{"compound": "Nb5Si3", "space_group": "I4/mcm, tetragonal", "measured": "a = 6.557, c = 11.86 Å (α, tetragonal)", "method": "revPBE", "lattice parameter along the a axis [Å]": 6.624, "c [Å]": 11.966}
{"compound": "cubic RbBH4", "space_group": "F-43m", "method": "HSE06+D3", "lattice parameter along the a axis [Å]": 6.810}
{"compound": "Re2Al", "space_group": "I4/mmm, tetragonal", "measured": "a = 2.98, c = 9.58 Å (powder)", "method": "vdW-DF-cx", "lattice parameter along the a axis [Å]": 2.977, "c [Å]": 9.596}
{"compound": "Heusler Co2MnSi", "measured": "a = 5.654 Å (L21, 298 K)", "method": "PBE+D3", "lattice parameter along the a axis [Å]": 5.574}
{"compound": "Bi3O4Cl", "space_group": "C2/c, monoclinic", "method": "HSEsol", "lattice parameter along the a axis [Å]": 19.142, "lattice parameter b [Å]": 5.628, "c [Å]": 5.666, "lattice angle β [deg]": 105.61}
{"compound": "CsLaP4O12", "space_group": "P21, monoclinic", "method": "PBE", "lattice parameter along the a axis [Å]": 7.328, "lattice parameter b [Å]": 9.431, "c [Å]": 8.982, "lattice angle β [deg]": 99.45}
{"compound": "PbB4O7", "space_group": "Pmn21, orthorhombic", "measured": "a = 10.86, b = 4.463, c = 4.251 Å (293 K, diffraction, on the paper's own axes)", "method": "PBE", "lattice parameter along the a axis [Å]": 10.965, "lattice parameter b [Å]": 4.502, "c [Å]": 4.292}
{"compound": "monoclinic GeP", "space_group": "C2/m", "measured": "a = 15.195, b = 3.634, c = 9.194 Å (single crystal, single-crystal X-ray diffraction, on the paper's own axes)", "method": "vdW-DF3-opt2", "lattice parameter along the a axis [Å]": 14.933, "lattice parameter b [Å]": 3.678, "c [Å]": 9.147, "lattice angle β [deg]": 99.28}
{"compound": "α-Co2SiO4", "measured": "a = 10.328, b = 6.019, c = 4.782 Å (diffraction, on the paper's own axes)", "method": "revPBE", "lattice parameter along the a axis [Å]": 10.484, "lattice parameter b [Å]": 6.028, "c [Å]": 4.865}
{"compound": "In4(P2S6)3", "space_group": "P21/c, monoclinic", "method": "AM05", "remark": "it relaxed far from the starting structure", "lattice parameter along the a axis [Å]": 11.128, "lattice parameter b [Å]": 10.558, "c [Å]": 18.327, "lattice angle β [deg]": 101.14}
{"compound": "Cs5P5Se12", "space_group": "P-4, tetragonal", "measured": "a = 13.968, c = 7.546 Å (292 K, diffraction)", "method": "vdW-DF2", "lattice parameter along the a axis [Å]": 14.437, "c [Å]": 7.790}
{"compound": "Ba2InSbSe5", "space_group": "Cmc21, orthorhombic", "measured": "a = 4.305, b = 18.968, c = 13.034 Å (153 K, diffraction, on the paper's own axes)", "method": "vdW-DF3-opt2", "lattice parameter along the a axis [Å]": 4.313, "lattice parameter b [Å]": 18.992, "c [Å]": 13.084}